{"formula": "ScGa2N3", "sg": "Imm2", "xc": "DFT-PBEsol", "theoretical lowest direct bandgap [eV]": 2.633}
{"formula": "WMoS4", "sg": "P-6m2, no. 187", "xc": "DFT-PBEsol", "theoretical lowest direct bandgap [eV]": 1.554, "experimental value": "WMoS4 (alloy, P63/mmc): smallest direct gap = 1.85 eV (photoluminescence)"}
{"formula": "ZnPbTe2", "sg": "R3m, no. 160", "xc": "HSE03", "theoretical lowest direct bandgap [eV]": 1.742}
{"formula": "Al2Ga3InN6", "sg": "P3m1, no. 156", "xc": "HSE06@PBE", "theoretical lowest direct bandgap [eV]": 2.159}
{"formula": "Hg3CdMg2O6", "sg": "R3, no. 146", "case": "ε_biax = +2% in the (0001) plane", "xc": "HSE06+D3(BJ)", "theoretical lowest direct bandgap [eV]": 0.673}
{"formula": "Sn3SiO8", "sg": "Cmmm, no. 65", "xc": "HSE06@PBE", "theoretical lowest direct bandgap [eV]": 2.739}
{"formula": "lead zirconate titanate 50/50", "sg": "Amm2, no. 38", "xc": "B3LYP", "theoretical lowest direct bandgap [eV]": 3.876}
{"formula": "wurtzite indium monoarsenide", "xc": "DFT-HSE06", "theoretical lowest direct bandgap [eV]": 0.261, "experimental value": "InAs (wurtzite, P63mc): band gap = 0.48 eV (nanostructure, 10 K, polarized photocurrent spectroscopy)"}
{"formula": "dolomite-type SrB2SnO6", "sg": "R-3", "xc": "HSE06@PBE", "theoretical lowest direct bandgap [eV]": 5.856}
{"formula": "SnGe6SeTe6", "sg": "Cm, no. 8", "case": "+1.5% [100] uniaxial strain", "xc": "DFT-PBE", "theoretical lowest direct bandgap [eV]": 0.474}
{"formula": "SnMg2GeO6", "sg": "Cm, no. 8", "case": "ε_biax = -1.5% in the (100) plane", "xc": "HSE06@PBE", "theoretical lowest direct bandgap [eV]": 2.253}
{"formula": "AlInPSb", "sg": "Pmm2, no. 25", "xc": "WC", "theoretical lowest direct bandgap [eV]": 0.208}
{"formula": "zinc-blende GaP", "sg": "F-43m", "xc": "GW (G0W0 from PBE)", "theoretical lowest direct bandgap [eV]": 2.774, "experimental value": "smallest direct gap = 2.78 eV (298 K, at zone centre)"}
{"formula": "In4ZnMgO8", "sg": "F-43m, no. 216", "xc": "BLYP", "theoretical lowest direct bandgap [eV]": 1.717}
{"formula": "NbSn2ScO6", "sg": "Amm2, no. 38", "xc": "RPBE", "theoretical lowest direct bandgap [eV]": 2.425}
{"formula": "Ga3ScB4O12", "sg": "R32, no. 155", "case": "at the lattice parameters of YGa3B4O12", "xc": "DFT-PBE", "theoretical lowest direct bandgap [eV]": 3.528}
{"formula": "AlSc3N4", "sg": "P-6m2, no. 187", "xc": "DFT (LDA)", "theoretical lowest direct bandgap [eV]": 1.557}
{"formula": "Nb2AgLiO6", "sg": "R3, no. 146", "case": "ε_biax = +2.4% in the (0001) plane", "xc": "HSE06@PBE", "theoretical lowest direct bandgap [eV]": 4.561}
{"formula": "AlGa2Sb3", "sg": "I-4m2, no. 119", "case": "(001) in-plane biaxial strain of -3%, no out-of-plane cell relaxation", "xc": "PBE+D3(BJ)", "theoretical lowest direct bandgap [eV]": 0.734}
{"formula": "Al3ScN4", "sg": "Pm-3m, no. 221", "xc": "DFT-PBE", "theoretical lowest direct bandgap [eV]": 2.073}
{"formula": "Al8O8TeSe3", "sg": "C2/m", "case": "at 2.5 GPa", "xc": "DFT-r2SCAN", "theoretical lowest direct bandgap [eV]": 0.396}
{"formula": "tetragonal zirconium(IV) oxide", "case": "ε_biax = -4.5% in the (100) plane", "xc": "HSE06@PBE", "theoretical lowest direct bandgap [eV]": 5.880, "experimental value": "ZrO2 (tetragonal, P42/nmc): smallest direct gap = 5.87 eV (film, nanostructure, 5 nm layers in Al2O3 nanolaminate, Al2O3 absorption subtracted, optical transmission and reflection)"}
{"formula": "SnZr2SrBa2O9", "sg": "P3m1, no. 156", "xc": "DFT-PBE", "theoretical lowest direct bandgap [eV]": 4.069}
{"formula": "B1 barium monosulfide", "case": "+2% [110] uniaxial strain", "xc": "GW (G0W0 from LDA)", "theoretical lowest direct bandgap [eV]": 3.590, "experimental value": "unstrained BaS (NaCl type, Fm-3m): smallest direct gap = 3.94 eV (single crystal, 2 K, direct gap at X point)"}